Simulation summary

- Cs3ThU2O9 (P3m1): r2SCAN+U shifted to the HSE06 gap RI (long-wavelength limit) 2.05, high-frequency relative permittivity 4.21, index of refraction at 589 nm 2.11, zero-frequency electronic birefringence Δn(0) 0.002, birefringence Δn at 589 nm 0.002, Abbe's number 27
- Pd4PtCu3 (Immm): DFT-r2SCAN theoretical band gap in the presence of spin-orbit coupling 0.00 eV
- La₃NiIn₁₁ (P4/mmm): DFT-r2SCAN bulk resistivity times mean free path along the axis where the product is largest 31.6 ×10⁻¹⁶ Ω m²
- TlCeCu2F8 (I422): r2SCAN+U E above hull 39 meV per atom, theoretical density 5.65 g/cm³
- Nd₄PdO₇ (P-1): DFT-r2SCAN cell volume per atom 15 Å³ per atom
- Sr₄Pd (I4/mmm): r2SCAN+rVV10 real part of the dielectric function at 633 nm -8.1, imaginary part of the dielectric constant at a wavelength of 633 nm 6.8
- RbBaGaTe3 (Cmcm): r2SCAN+rVV10 electric field gradient Vzz at Rb -1.19 ×10²¹ V/m², quadrupole asymmetry parameter for rubidium 0.86, absolute value of the nuclear quadrupole coupling constant of rubidium 3.83 MHz, highest pure quadrupole resonance frequency of rubidium 2.14 MHz, electric field gradient Vzz at Ba -5.28 ×10²¹ V/m², quadrupole asymmetry parameter for barium 0.66
- HfZr3N4 (R-3m): DFT-r2SCAN real part of the dielectric function at 633 nm -15, imaginary part of the dielectric constant at a wavelength of 633 nm 1.5
- La8GeP3Te4 (R-3m): r2SCAN+rVV10 orbital-resolved DOS at EF for Te 5p (eV⁻¹ per Te atom) 0.074
- SrRh₃Sn₂ (P6/mmm): DFT-r2SCAN shear modulus 65.6 GPa, tensile modulus 167 GPa, ν 0.27, theoretical density 8.62 g/cm³, bulk modulus (K) 115 GPa, AU 0.22
- CsZn₂AsH₂ (Cmcm): DFT-r2SCAN cell volume per atom 22 Å³ per atom
- Y₂CuIn₈ (P4/mmm): DFT-r2SCAN D(EF) 0.34 per eV per atom
- K₉Fe₂S₇ (P2₁3): r2SCAN+rVV10 theoretical minimum direct energy gap 1.38 eV
- Y2Fe (I4/mmm): r2SCAN+rVV10 bare intraband plasma frequency ħω_p 3.01 eV, lowest of the three principal unscreened plasma energies 2.48 eV, ħω of the lowest plasmon 12.55 eV, −ε′/ε″ (633 nm) 0.16, percentage of solar radiation absorbed by an opaque slab 44 %, luminous transmittance T_lum for a 10 nm thin film 30 %
- Hf₄TiCu (P4/mmm): DFT-r2SCAN cell volume per atom 20 Å³ per atom
- LaRhPdSnSb (P4/nmm): DFT-r2SCAN bulk resistivity times mean free path along the axis where the product is largest 24.8 ×10⁻¹⁶ Ω m²
- LaMgPd₂Zn₂ (P-3m1): DFT-r2SCAN real part of the dielectric function at 633 nm -9.2, imaginary part of the dielectric constant at a wavelength of 633 nm 11
- PtCu (P-6m2): DFT-r2SCAN (remark: metallic, and in good metals electrons carry most of the heat) K/μ 2.81, vl 4.51 km s⁻¹, shear wave velocity 2.21 km s⁻¹, mean acoustic wave velocity 2.49 km s⁻¹, Debye temperature 310 K, minimum lattice thermal conductivity κ_min 0.87 W m⁻¹ K⁻¹ [observed: PtCu (R-3m): Debye temperature 314 K (from the low-temperature heat capacity, on a sample with 50.44 at.% Pt)]
- Sc₆Ge₂SbSe₃ (C2/m): DFT-r2SCAN real part of the dielectric function at 633 nm 5.0, imaginary part of the dielectric constant at a wavelength of 633 nm 14
- SrRh2Zn2B (P4/mmm): DFT-r2SCAN theoretical band gap Eg 0.0 eV
- HfTi₂Al (Cmcm): DFT-r2SCAN D(EF) with spin-orbit interaction 0.34 per eV per atom, spin-orbit-corrected cohesive energy E_coh 5.00 eV/atom
- Sr₃CaZn (C2/m): DFT-r2SCAN plasma frequency ωp 1.52 eV, root-mean-square Fermi velocity 2.30 ×10⁵ m/s, product of electrical resistivity ρ and carrier mean free path λ 56.0 ×10⁻¹⁶ Ω m², min. plasma freq. 0.92 eV, plasma frequency along the direction where it is highest 1.77 eV, resistivity scaling figure of merit ρλ for the best axis 40.3 ×10⁻¹⁶ Ω m²
- Cs₂Pu₃O₈(TeO₃)₂ (P-1): r2SCAN+U average atomic basin volume of cesium from Bader analysis 37.0 Å^3, average atomic basin volume of plutonium from Bader analysis 14.1 Å^3, average atomic basin volume of tellurium from Bader analysis 23.7 Å^3, average atomic basin volume of oxygen from Bader analysis 16.4 Å^3
- EuTa₂O₆ (P4/mmm): DFT-HSE06 theoretical minimum direct energy gap 0.59 eV